Calculated properties

1. Ni₃Au₂AgPb₂ (Amm2, #38): DFT-PBEsol mean atomic volume 17.5 A^3/atom
2. LaNiO3 (Pm-3m): DFT (r2SCAN) mean atomic volume 11.0 A^3/atom; vs measured: LaNiO3 (R-3c): volume = 11.25 Å³/atom (diffraction)
3. SnSeO (P3₁, #144), +0.5% biaxial strain in the (0001) plane: MACE-MPA-0+D3(BJ) (machine-learned potential) mean atomic volume 24.7 A^3/atom
4. SnPt₂S₂Se₄ (P3m1, #156), -2.4% uniaxial strain along [1-100]: r²SCAN+D3(BJ) mean atomic volume 21.7 A^3/atom
5. Zn₇Cu (Fmmm, #69), -4.5% biaxial strain in the (010) plane: hybrid DFT (HSE06) mean atomic volume 14.4 A^3/atom
6. Ca₆SnSiO₂ (P4/mmm, #123): DFT (LDA) mean atomic volume 20.3 A^3/atom
7. Mn3Fe2Ni (I4/mmm): DFT (r2SCAN) mean atomic volume 11.9 A^3/atom
8. BeHg₂Te₂Se (Cm, #8): PET-MAD-S 1.6 (machine-learned potential) mean atomic volume 29.1 A^3/atom
9. BaLaNS (Pca2₁, #29): MACE-MPA-0 (machine-learned potential) mean atomic volume 28.5 A^3/atom
10. VMoS₄ (C2/m, #12): rVV10 mean atomic volume 17.9 A^3/atom
11. La₂PdSb₂ (P6₃/mmc, #194), at 1.5 GPa: DFT-PBEsol mean atomic volume 27.7 A^3/atom
12. Li₂BaNb₂O₇ (I4/mmm, #139): DFT (r2SCAN) mean atomic volume 12.0 A^3/atom